Calculated properties

Within DFT-PBEsol, BaCa4Mg (space group P4/mmm) is found to have a volume per atom of 40.2 A^3/atom.
Within r2SCAN+D3(BJ), LaIBr2 (space group Cmc2_1) (-1% uniaxial strain along [100]) is found to have a volume per atom of 34.5 A^3/atom.
Within DFT-r2SCAN, RbCs3Fr2H6 (space group Cm) is found to have a volume per atom of 32.2 A^3/atom.
Zr4P3N (space group Pm-3m) was studied in DFT-PBEsol, where its volume per atom equals 16.5 A^3/atom.
In4NPSbAs (space group I-4) was studied in DFT (LDA), where its volume per atom equals 24.4 A^3/atom.
GeSiC2 (space group P-6m2) (+1% uniaxial strain along [11-20]) was studied in rev-vdW-DF2, where its volume per atom equals 15.1 A^3/atom.
GaIn3AsSb3 (space group R3m) was studied in r2SCAN+D4, where its volume per atom equals 31.6 A^3/atom.
KBrF2 (space group C2/m) was studied in HISS, where its volume per atom equals 24.1 A^3/atom.
Within DFT-r2SCAN, KRbTe (space group P4/nmm) is found to have a volume per atom of 44.6 A^3/atom.
Within DFT-HSE06, ScLaNa2SeS3 (space group Pm) (+1% biaxial strain in the (010) plane) is found to have a volume per atom of 24.0 A^3/atom.
L12 PbPd3 was studied in PET-OMAD-S (machine-learned potential), where its volume per atom equals 16.5 A^3/atom. Experimentally, it has a volume of 16.16 Å³/atom (diffraction).
Al3CuY2 (space group P3m1) was studied in DFT-r2SCAN, where its volume per atom equals 20.6 A^3/atom.
Within TM, Zr2HfCN2 (space group Imm2) is found to have a volume per atom of 12.1 A^3/atom.
27R-SiC (space group R3m) (-1% uniaxial strain along [0001]) was studied in DFT-r2SCAN, where its volume per atom equals 10.2 A^3/atom. In the lab, unstrained SiC (27-layer polytype, R3m) shows a volume of 10.34 Å³/atom (diffraction).
Within DFT-HSE06, PtNb3Hf2 (space group R-3m) is found to have a volume per atom of 18.9 A^3/atom.
Within DFT-HSE06, InYSc6O12 (space group R-3) is found to have a volume per atom of 12.4 A^3/atom.